With LAK, we obtain for monoclinic HfO₂ [P2₁/c, #14] (on the r2SCAN structure) a calculated bandgap of 4.74 eV. Experimentally, it has a band gap of 5.7 eV (monoclinic).
With BLYP, we obtain for CuAl₂O₄ spinel a calculated bandgap of 0.00 eV.
Calculations on minium (Pb₃O₄) with PBE0 yield a calculated bandgap of 2.85 eV. As measured, it has a band gap of 2.1 eV (powder, optical).
Calculations on Ba₂B₁₀O₁₇ [P1̄, #2] with revPBE (remark: it relaxed far from the starting structure) yield a calculated bandgap of 5.73 eV.
With vdW-DF2, we obtain for TbMnO₃ [Pnma, #62] (remark: 4f levels left out) a calculated bandgap of 0.82 eV. In experiments on TbMnO3 (Pnma), the smallest direct gap is 1.7 eV (single crystal, 295 K, ellipsometry).
With LAK, we obtain for Ba₆Al₄(B₆O₁₃)(B₆O₁₄)(BO₃)₂ [P1̄, #2] a calculated bandgap of 4.87 eV.
With PBE0, we obtain for chalcopyrite CdSnAs₂ a calculated bandgap of 0.76 eV. As measured, it has a band gap of 0.26 eV (chalcopyrite).
Calculations on EuVO₄ [I4₁/amd, #141] with rVV10 yield a calculated bandgap of 0.00 eV.
Calculations on AsI₃ [R3̄, #148] with r2SCANh yield a calculated bandgap of 3.00 eV. When it is measured, the band gap is 2.31 eV (90 K, indirect, optical absorption).
Calculations on CsCuS₆ [P1̄, #2] with BEEF-vdW yield a calculated bandgap of 1.17 eV. As measured, it has a band gap of 2.2 eV.
With HISS, we obtain for Cs2ZnSn3Se8 [P212121] (on the r2SCAN+rVV10 structure) a calculated bandgap of 2.35 eV. When it is measured, the band gap is 2.12 eV (orthorhombic).
Calculations on Ba3Tb2P4S16 [Pbcn] (on the r2SCAN structure) with DFT-HSE06 (remark: 4f levels left out) yield a calculated bandgap of 3.38 eV.
Calculations on HfB2O5 [P21/c] with r2SCAN0 yield a calculated bandgap of 7.44 eV.
With BLYP, we obtain for RbAg2SbS4 [P3221] (remark: it relaxed far from the starting structure) a calculated bandgap of 0.83 eV.
With HSE06+D3, we obtain for orthorhombic BaI₂ a calculated bandgap of 4.10 eV.
Calculations on monazite-type SrCrO₄ with r2SCAN0 yield a calculated bandgap of 5.49 eV. Experimentally, it has an optical gap of 2.45 eV (taken as an indirect gap, at an unstated temperature, by optical absorption, on a single crystal).